First-principles data

Task: estimate the PET-OMAD-S+D3(BJ) (machine-learned potential) result for cubic Lu3ScSb4 in Pm-3m (+3% axial strain in the [111] direction).
Answer: cell volume per atom 25.5 Å3/atom

Task: estimate the DFT-PBEsol result for tetragonal Nb2Al in I4/mmm.
Answer: cell volume per atom 17.0 Å3/atom

Q: What does DFT-r2SCAN give for tetragonal Mg3Pt4Ga in P4/mmm?
A: The cell volume per atom is 15.3 Å3/atom.

Q: What does DFT-PBEsol give for orthorhombic CuIrSnSe4 in Imma?
A: The cell volume per atom is 21.5 Å3/atom.

Q: What does SevenNet-0 (machine-learned potential) give for cubic CeLi2In in Fm-3m?
A: The cell volume per atom is 21.4 Å3/atom.

Q: What does rev-vdW-DF2 give for monoclinic TaMo2S3Se3 in Cm?
A: The cell volume per atom is 19.9 Å3/atom.

Q: What does rVV10 give for C3H3IN2O3 in P21/m?
A: The cell volume per atom is 12.7 Å3/atom.

Q: What does rMS-RPBEl give for cubic NaPbTiBiO6 in F-43m?
A: The cell volume per atom is 13.4 Å3/atom.

Q: What does DFT-PBEsol give for Hf3MnCo2 in P-3m1?
A: The cell volume per atom is 15.2 Å3/atom.

Task: estimate the MACE-MPA-0 (machine-learned potential) result for tetragonal FePt4Ni4 in I4/mmm (-1.6% axial strain in the [100] direction).
Answer: cell volume per atom 13.2 Å3/atom

Task: estimate the rVV10 result for triclinic C4H5NO4S in P-1 (ε_biax = +3% in the (001) plane).
Answer: cell volume per atom 10.2 Å3/atom
In experiments on unstrained C4H5NO4S (P-1), the volume is 10.29 Å³/atom (150 K, diffraction).

Task: estimate the r2SCAN+D3(BJ) result for triclinic C10H14MgN4O8 in P-1.
Answer: cell volume per atom 9.1 Å3/atom
When C10H14MgN4O8 (P-1) is measured, the volume is 9.69 Å³/atom (293 K, diffraction).

Q: What does DFT-r2SCAN give for Fe5CoAl2 in Pbam?
A: The cell volume per atom is 12.1 Å3/atom.

Q: What does DFT-PBEsol give for hexagonal TiCuAu in P6/mmm?
A: The cell volume per atom is 14.9 Å3/atom.

Task: estimate the DFT-r2SCAN result for cubic LiPtSn in F-43m.
Answer: cell volume per atom 19.5 Å3/atom

Task: estimate the DFT-PBEsol result for hexagonal RhCo5 in P-62m.
Answer: cell volume per atom 11.0 Å3/atom

Task: estimate the PET-OMat-S (machine-learned potential) result for Nb5CrMn4 in P4/mmm (-3% biaxial strain in the (001) plane).
Answer: cell volume per atom 14.0 Å3/atom

Task: estimate the optB88-vdW result for AlB2-type NbB2 in P6/mmm.
Answer: cell volume per atom 9.4 Å3/atom

Q: What does DFT-PBEsol give for RbCrTe2 in C2/c (remark: doubtful: it relaxed to a cell whose proportions differ from the given one's by over 8%)?
A: The cell volume per atom is 33.9 Å3/atom.

Q: What does HSE06+D3(BJ) give for trigonal ReWZr2S8 in P3m1?
A: The cell volume per atom is 18.9 Å3/atom.

Task: estimate the DFT-PBEsol result for monoclinic SrMg4O5 in C2/m (ε_biax = +3% in the (001) plane).
Answer: cell volume per atom 11.3 Å3/atom

Q: What does BEEF-vdW give for monoclinic Co3Ni3Ge2Si4 in Pm (external pressure of 4 GPa)?
A: The cell volume per atom is 11.8 Å3/atom.

Q: What does DFT-r2SCAN give for orthorhombic ScTiNb2Si2 in Ima2?
A: The cell volume per atom is 17.4 Å3/atom.

Q: What does PET-OMAD-S (machine-learned potential) give for trigonal Ta2MoSi2C5 in P3m1 (P3m1 atomic arrangement with 43% mixed pairs)?
A: The cell volume per atom is 12.3 Å3/atom.